Calculated properties

Compound; Space group; Case; Method; Remark; Mean atomic volume [Å3/atom]; observed
chromium silver oxide Cr2Ag5O6; P-31m; -; PBE+U; -; 13.0; -
Ga2Al2PAs3; P-4m2; -0.5% biaxial strain in the (001) plane; PET-OMAD-S (machine-learned potential); -; 22.0; -
intermetallic MnFe2CoNi8; Pmm2; +2.4% uniaxial strain along [010]; PET-OMat-S (machine-learned potential); -; 11.2; -
GaCN2; P63/mmc; -; DFT-PBEsol; -; 10.8; -
scandium indium aluminum nitride Sc2InAlN4; Pmmm; at 5 GPa; DFT (LDA); -; 10.4; -
strontium indium chromium oxide SrInCrO4; I4mm; -; DFT-PBEsol; not the ground state; 12.2; -
bismuth telluride Bi8Te9; R-3m; +0.75% biaxial strain in the (0001) plane; PBE+D3(BJ); -; 33.9; unstrained Bi8Te9 (R-3m): volume = 34.02 Å³/atom (diffraction)
Hf3N4; I-43d; -; DFT-PBEsol; -; 15.1; -
Ga4N3P; P3m1; -; GFN1-xTB (tight binding); -; 15.6; -
rock-salt tin monoselenide; Fm-3m; -; vdW-DF-cx; -; 27.5; volume = 27.27 Å³/atom (diffraction)
WTaCSi; R3m; -; DFT (r2SCAN); -; 13.5; -
fluorite-type niobium dihydride; Fm-3m; -; MACE-MPA-0 (machine-learned potential); -; 7.9; volume = 7.92 Å³/atom (diffraction)
Sr2ZrTiO6; P4/mmm; at 3 GPa; CHGNet 0.3.0+D3(BJ) (machine-learned potential); -; 13.0; -
Sr2InPO6; Fm-3m; -; SevenNet-0 (machine-learned potential); -; 11.9; -
Ti3Pb; P63/mmc; +3.6% biaxial strain in the (0001) plane; DFT (r2SCAN); -; 19.3; -
spinel magnesium scandium sulfide; -; +1.5% biaxial strain in the (001) plane; DFT-PBEsol; -; 21.3; unstrained MgSc2S4 (Fd-3m): volume = 21.43 Å³/atom (diffraction)
iron cobalt boride Fe3CoB4; Pm; -2% uniaxial strain along [001]; PET-OMat-S (machine-learned potential); -; 7.8; -
gold indium antimonide Au4In7Sb; Amm2; at 4 GPa; DFT-PBEsol; -; 22.4; -
K2AgLuCl6; Fm-3m; at 1 GPa; PBE+D3(BJ); -; 27.6; -
intermetallic YPb3; Pm-3m; -; DFT-PBEsol; -; 27.8; volume = 27.89 Å³/atom (diffraction)
magnesium germanium nitride (MgGeN2); P3m1; -; MACE-MPA-0+D3(BJ) (machine-learned potential); -; 12.2; -
lanthanum scandium tantalum oxide LaScTa2O8; Cm; -; DFT-PBEsol; -; 13.3; -
indium gallium aluminum sulfide In2GaAlS6; R3; -; MACE-MPA-0 (machine-learned potential); -; 20.4; -
alpha-cristobalite SiO2; P41212; +3.6% biaxial strain in the (001) plane; DFT-PBEsol; -; 16.3; unstrained SiO2 (P41212): volume = 14.27 Å³/atom (diffraction)
1T-RhTe2; P-3m1; -; r2SCAN+rVV10; -; 24.1; RhTe2 (Pa-3): volume = 22.27 Å³/atom (diffraction)
hafnium zirconium titanium oxide HfZr2TiO8; I-4; +1% uniaxial strain along [110]; MACE-MPA-0 (machine-learned potential); -; 11.4; -
potassium barium titanium oxide KBaTi2O6; P4/mmm; +0.8% biaxial strain in the (001) plane; SevenNet-0 (machine-learned potential); -; 12.9; -
matlockite-type BaFBr; P4/nmm; -; DFT (LDA); -; 23.6; volume = 25.20 Å³/atom (diffraction)
rock-salt titanium mononitride; -; -; DFT-PBEsol; -; 9.3; volume = 9.51 Å³/atom (diffraction)
Ti4CN3; Cmmm; +1.2% uniaxial strain along [001]; MACE-MPA-0 (machine-learned potential); -; 9.7; -
SnSi4C5; R3m; -1.6% uniaxial strain along [0001]; MACE-MPA-0 (machine-learned potential); -; 11.5; -
lanthanum ruthenium silicide LaRu3Si2; P6/mmm; +4.5% biaxial strain in the (0001) plane; DFT-PBE; -; 17.1; unstrained LaRu3Si2 (P63/m): volume = 16.55 Å³/atom (diffraction)